DFT results

* 1T-ZrSe2 in P-3m1, on the lattice of SnSe2: vdW-DF-cx GH 23.85 GPa, Young's modulus E in the Hill approximation 57.31 GPa, elastic stiffness c11 94.93 GPa, elastic stiffness c12 15.19 GPa, elastic stiffness c13 10.93 GPa
* Sr₂HfNbO₆ in I4/m, no. 87: DFT (PBEsol) density of states N(E) averaged over approximately EF ± 0.2 eV 0.239 states/eV per atom
* ordered MoS₀.₂₅Se₀.₇₅Te in Pm, no. 6, -2.4% uniaxial strain along [010], other dimensions held: HSE06@PBE computed direct gap Eg,dir 1.319 eV
* barium iron tantalate (Ba₂FeTaO₆) in P4/mmm, no. 123: DFT-LDA density of states N(E) averaged over approximately EF ± 0.2 eV 0.257 states/eV per atom, spin polarization near the Fermi level -42.29 %, max. atomic spin moment ms 2.847 μ_B
* ZrSiC₂ in P6₃mc, no. 186: PET-OMat-S (machine-learned potential) bulk modulus B0 153 GPa
* Ga₅AlP₆ in P3m1, no. 156, -0.5% uniaxial strain along [1-100]: GLLB-SC harmonic average of the effective mass of holes over crystal directions 0.309 m_e
* Ag₃AsSe₃ in R3c, no. 161, at 3 GPa: r2SCAN meta-GGA ΔV/V0 -8.181 %
* BaPbZr₂O₆ in Pmm2, no. 25, +1.5% uniaxial strain along [001]: DFT-LDA cell volume per atom 14 Å³ per atom
* MoIrGe₂ in P2₁, no. 4: rVV10 density of states N(E) averaged over approximately EF ± 0.2 eV 0.649 states/eV per atom
* AlB2-type chromium diboride, at 16 GPa: r2SCAN meta-GGA net magnetization 0.6 Bohr magnetons per atom
* AgCuTa₂O₆ in R32, no. 155, +1% uniaxial strain along [0001]: DFT (PBEsol) a 5.297 Å, c 14.20 Å, ρ_calc 9.088 g cm⁻³, mean NN distance 2.026 Å, shortest bond length from Ag to its first coordination sphere 2.254 Å, d_max from Ag to its first coordination shell 2.254 Å
* PbCd₂F₆ in I4/mmm, no. 139, +1.5% biaxial strain in the (001) plane: HSE06@PBE computed direct gap Eg,dir 4.767 eV
* Cu3NbSe2S2 in Cmm2, +1% biaxial strain in the (001) plane, other dimensions held: r2SCAN meta-GGA conduction-band effective mass 1.10 m_e
* face-centered cubic cobalt metal: PW91 density of states N(E) averaged over approximately EF ± 0.2 eV 1.189 states/eV per atom, mean carrier speed at the Fermi energy 3.694 10⁵ m/s, spin polarization near the Fermi level -73.74 %, max. atomic spin moment ms 1.716 μ_B; vs experimental value: Co (cubic close-packed (fcc), nanocrystalline, Fm-3m): ordered moment 1.8 μB (film, 21.6 nm, for Co, 300 K, SQUID magnetometry)
* rutile germanium(IV) oxide in P4₂/mnm, no. 136, +6.75% shear strain between [100] and [001]: rigid-ion Morse (force field) strain-induced change in total energy 22.59 meV atom⁻¹, τ 11.36 GPa
* MgNi3O4 in R-3m, -1.2% biaxial strain in the (11-20) plane: DFT (PBEsol) net magnetization 0.0 Bohr magnetons per atom
* ordered Hf₀.₂₅Zr₀.₂₅Ti₀.₅O₂ in Pm, no. 6: HSE06 hybrid DFT computed energy band gap 4.9 eV
* ordered Mg₀.₂₅Cd₀.₅Zn₀.₂₅S in R3m, no. 160: HSE06 hybrid DFT computed direct gap Eg,dir 2.679 eV
* ScAlN2 in P3m1: DFT (PBE) cell volume per atom 13 Å³ per atom
* ScGeInTe₄, sheet: r2SCAN meta-GGA density of states N(E) averaged over approximately EF ± 0.2 eV 0.358 states/eV per atom
* W₃ReS₂Se₆ in Pm, no. 6, +1% biaxial strain in the (001) plane: GFN1-xTB (tight binding) density of states N(E) averaged over approximately EF ± 0.4 eV 0.229 states/eV per atom, strain-induced change in total energy 2.213 meV atom⁻¹, half-trace of the in-plane stress tensor (compression negative) 1.657 GPa
* AuAlO3 in C2/c: DFT (PBEsol) formation energy from the elements -1.4 eV per atom
* Pb3Tl2O5F2 in I4/mmm: HSE06 hybrid DFT computed energy band gap 1.4 eV
* ScGaIn2O6 in R3, +5.4% shear strain between [11-20] and [0001]: DFT (PBEsol) computed direct gap Eg,dir 2.487 eV
* ScGe₂SbTe₅ in P3m1, no. 156, +0.75% biaxial strain in the (0001) plane: GLLB-SC conduction-band effective mass 0.64 m_e
* Cr₃NbN₄ in P4/mmm, no. 123: DFT (PBE) ρ_calc 6.632 g cm⁻³, mean NN distance 2.070 Å, a 3.016 Å, c 8.391 Å, Cr-site bond length averaged over the 6 nearest neighbours 2.114 Å
* InGaN2 in P-4m2, +2% uniaxial strain along [110]: PBE+D4 computed direct gap Eg,dir 0.241 eV; vs experimental value: In0.5Ga0.5N (alloy, wurtzite, P63mc): band gap 1.75 eV (film, 295 K, optical absorption)
* rock-salt caesium chloride in Fm3̄m, no. 225, +0.5% uniaxial strain along [111]: HSE06@PBE computed direct gap Eg,dir 6.346 eV; vs experimental value: unstrained CsCl (CsCl type, Pm-3m): band gap 8.3 eV (mostly low-temperature values)
* ordered Cs₀.₅Rb₀.₅CdF₃ in Fm3̄m, no. 225, -2% uniaxial strain along [111]: DFT (PBE) conduction-band effective mass 0.42 m_e
* TlGaSb₂ in P4/mmm, no. 123: SCAN formation energy from the elements 0.2 eV per atom
* Ti₂CoNi₃Si₆ in Amm2, no. 38: DFT (PBE) (remark: without LO-TO splitting) highest optical phonon frequency at Γ 376 cm-1
* Ti2CO2 in I-4m2, at 2 GPa: DFT-LDA (remark: doubtful: it relaxed to a cell whose proportions differ from the given one's by over 8%) cell volume per atom 11 Å³ per atom